Calculated properties

[SevenNet-l3i5+D3(BJ) (machine-learned potential)] monoclinic C24F16N2 (P21/c): formation energy = -0.65 eV/atom
[DFT (PBEsol)] TaNO (C2/m), +1.6% biaxial strain in the (100) plane: ΔE vs. the undeformed cell = 7.369 meV per atom, average in-plane normal stress (+ tensile, − compressive) = 5.643 GPa
[r2SCAN+D3(BJ)] C14H12O8S4 (P-1), +2% biaxial strain in the (001) plane: mean atomic volume = 11.4 Å3/atom; vs experiment: unstrained C14H12O8S4 (P-1): volume = 11.43 Å³/atom (100 K, diffraction)
[HSE06 hybrid DFT] monoclinic ordered Y3Sc0.5Ga0.5N4 (P2/m): mean atomic volume = 13.5 Å3/atom
[HISS] tetragonal UAgSb2 (P4/nmm): magnetic moment per atom = 0.57 Bohr magnetons per atom
[DFT (PBEsol)] monoclinic Cd3Pb2Se3TeS (Cm): theoretical electronic band gap = 1.18 eV
[PET-OMAD-S (machine-learned potential)] trigonal NaScW2O8 (P-3m1): G_VRH = 17.44 GPa, Hill Young's modulus EH = 45.86 GPa, elastic tensor component C11 = 98.52 GPa, elastic tensor component C12 = 53.57 GPa, elastic tensor component C13 = 19.46 GPa, elastic tensor component C33 = 41.61 GPa
[r2SCAN meta-GGA] rhombohedral Mo5Al2C2N (R-3m), external pressure of 10 GPa: lattice constant a = 2.937 Å, lattice parameter c = 48.75 Å, density = 7.818 g/cm3, average nearest-neighbor distance = 2.228 Å, min. Mo–1NN distance = 2.070 Å, longest Mo–X distance (X = first-shell neighbor) = 2.154 Å
[PBEsol+D3(BJ)] monoclinic ordered Cd0.125Hg0.375Mg0.5S0.25Se0.75 (Cm), uniaxial [010] strain of +2%: effective mass of electrons = 0.08 m_e
[r2SCAN+D3(BJ)] monoclinic LaY3Si4 (Cm), 44% unlike-species pairs, Cm ordering: mean atomic volume = 22.4 Å3/atom
[r2SCAN meta-GGA] trigonal HgGe3C2 (P3m1): formation energy = 0.97 eV/atom
[r2SCAN meta-GGA] triclinic PtMoO4 (P-1): theoretical electronic band gap = 0.00 eV
[SevenNet-0 (machine-learned potential)] rhombohedral Zr3TaCr8 (R3m): G_VRH = 24.50 GPa, Hill Young's modulus EH = 70.55 GPa, elastic tensor component C11 = 226.6 GPa, elastic tensor component C12 = 179.6 GPa, elastic tensor component C13 = 178.3 GPa, elastic tensor component C33 = 231.1 GPa
[mBEEF] Na2InBiI6 (R3), +0.5% biaxial strain in the (0001) plane: harmonic mean of the directional hole effective masses = 0.466 m_e
[DFT (PBEsol)] tetragonal ZrPtGe2 (P4/nmm), external pressure of 8 GPa: mean atomic volume = 16.1 Å3/atom
[v2-sregTM] tetragonal FePt2Ga (I4/mmm): average DOS within approximately ±0.2 eV of the Fermi level = 0.390 states/eV per atom, mean magnitude of the group velocity on the Fermi surface = 5.476 10⁵ m/s, electron spin polarization in an energy window around EF = -38.68 %, maximum spin magnetic moment on a single atom = 2.963 μ_B